{"formula": "chalcopyrite CuBSe2", "case": "-1.5% biaxial strain in the (100) plane", "xc": "LDA", "volume [Å³/atom]": 16.0}
{"formula": "AlSb3Nb4O16", "sg": "P1", "xc": "MACE-MPA-0 (machine-learned potential)", "volume [Å³/atom]": 15.4}
{"formula": "AlBN2", "sg": "Pmn21", "case": "at 8 GPa", "xc": "PBEsol", "volume [Å³/atom]": 7.8}
{"formula": "Al2GaP2N", "sg": "Imm2", "xc": "r²SCAN", "volume [Å³/atom]": 16.8}
{"formula": "VMnAl2", "sg": "F-43m", "xc": "PBEsol", "volume [Å³/atom]": 12.6}
{"formula": "AgZn2AlTe4", "sg": "I-42m", "case": "at 1.5 GPa", "xc": "r2SCAN+rVV10", "volume [Å³/atom]": 28.4}
{"formula": "Ni3S", "sg": "Cmcm", "xc": "HSE06", "volume [Å³/atom]": 11.7}
{"formula": "AlScCu2Se4", "sg": "I-42m", "case": "+1% biaxial strain in the (001) plane", "xc": "r2SCAN+D3(BJ)+SOC", "volume [Å³/atom]": 22.6}
{"formula": "pyrite-type NiAs2", "sg": "Pa-3", "xc": "PBEsol", "volume [Å³/atom]": 15.5, "observed": "volume 16.01 Å³/atom (diffraction)"}
{"formula": "Zn2Cd4SeS3Te2", "sg": "C2", "xc": "Stillinger-Weber (force field)", "volume [Å³/atom]": 26.4}
{"formula": "Nb", "sg": "Fddd", "case": "+1.5% biaxial strain in the (010) plane", "xc": "EAM (force field)", "volume [Å³/atom]": 18.6, "observed": "unstrained Nb (Im-3m): volume 17.98 Å³/atom (diffraction)"}
{"formula": "Ta4Mo3", "sg": "I4/mmm", "xc": "HSE06", "volume [Å³/atom]": 16.7}